Task: estimate the EAM (force field) result for Co$_3$Pd$_2$Ni$_3$ (space group #160).
Answer: lowest optical phonon at the zone centre (negative if imaginary) 43.79 cm⁻¹

Q: What does LDA give for the (110) surface of NaAuC2 (space group P4/mmm) (13.1 Å film)?
A: The ionization potential is 5.61 eV.

Task: estimate the r2SCAN+D3(BJ)-ATM result for Mg$_3$CdSe$_4$ (space group #215).
Answer: mean electron effective mass 0.20 electron masses

Q: What does r2SCAN give for the (001) surface of Mn2Pd6Ag (space group C2/m) (7.8 Å film) (remark: not the ground state)?
A: The work function is 4.71 eV.

Q: What does PBEsol give for a (100) slab of copper(II) niobate (about 11 Å thick (on the ordered crystal's own axes)) (remark: not the ground state; doubtful: the gap is so narrow that the bands may be crossed or inverted)?
A: The computed band gap is 0.09 eV.

Task: estimate the PBEsol result for CdBiO$_3$ (space group #146).
Answer: volume 14.3 Å³ per atom

Task: estimate the LDA result for InGa3N2Sb2 (space group C2).
Answer: density of states within about 0.4 eV of the Fermi level 0.171 states/eV per atom

Q: What does r2SCAN+rVV10 give for a neutral N vacancy (site 2 of 2) in MoNCl3 (space group P-1) (40-atom cell) (remark: doubtful: the result may have an error that comes from the set-up or the analysis)?
A: The largest spin moment on one atom is 0.779 μB.

Task: estimate the LDA result for SrCuAs (space group #194).
Answer: computed band gap 0.00 eV

Task: estimate the rVV10 result for germanium(II) telluride (space group #4).
Answer: bulk modulus 28 GPa
In the lab, GeTe (rhombohedral, R3m) shows a bulk modulus of 38.7 GPa (ceramic, 300 K, derived from ultrasonic sound velocities).

Task: estimate the PBEsol result for Co$_{\mathrm{Al}}$ in B2 IrAl (space group #221) (1 in 16).
Answer: density of states within about 0.4 eV of the Fermi level 0.330 states/eV per atom, spin polarisation near the Fermi level -28.75 %, net spin moment of the cell 2.478 μB and largest spin moment on one atom 1.669 μB

Q: What does PBEsol give for Te substituting for Se (next to 4 Rh) in AgRh5Se8 (space group F-43m) (12.5% Te)?
A: The density of states within about 0.4 eV of the Fermi level is 0.517 states/eV per atom.